DFT results

Calculations on tetragonal Cu2HfRuS5 [I-4, no. 82] with r2SCAN+rVV10 yield a cell volume per atom of 18 Å^3/atom.

Calculations on monoclinic Ba4CuN3 [P2/m, no. 10] with r2SCAN+rVV10 yield a cell volume per atom of 27 Å^3/atom.

With DFT (r2SCAN), we obtain for InAlSn [P3] a cell volume per atom of 27 Å^3/atom.

Calculations on monoclinic iron telluride (FeTe) [C2/m, no. 12] with r2SCAN+rVV10 yield a cell volume per atom of 22 Å^3/atom. As measured, FeTe (P63/mmc) has a volume of 17.67 Å³/atom (diffraction).

Calculations on hexagonal Ti2OSe2 [P63/m, no. 176] with r2SCAN+rVV10 yield a cell volume per atom of 18 Å^3/atom.

With DFT (r2SCAN), we obtain for triclinic Sr3O2 [P-1, no. 2] a cell volume per atom of 24 Å^3/atom.

Calculations on monoclinic V3As2Se3 [P21/m, no. 11] with HSE06+D3 yield a cell volume per atom of 18 Å^3/atom.

With DFT (r2SCAN), we obtain for Li2Be4SiP2 [I4/mmm] a cell volume per atom of 13 Å^3/atom.

Calculations on tetragonal Ag2PdAl [I4/mmm, no. 139] with DFT (r2SCAN) yield a cell volume per atom of 16 Å^3/atom.

With DFT (r2SCAN), we obtain for monoclinic Mg2Ga2O5 [P21/m, no. 11] a cell volume per atom of 10 Å^3/atom.

Calculations on orthorhombic Ga2TiO4Se [I222, no. 23] with r2SCAN+U+rVV10 yield a cell volume per atom of 13 Å^3/atom.

With r2SCAN+U, we obtain for triclinic CrV3O8 [P1, no. 1] a cell volume per atom of 10 Å^3/atom.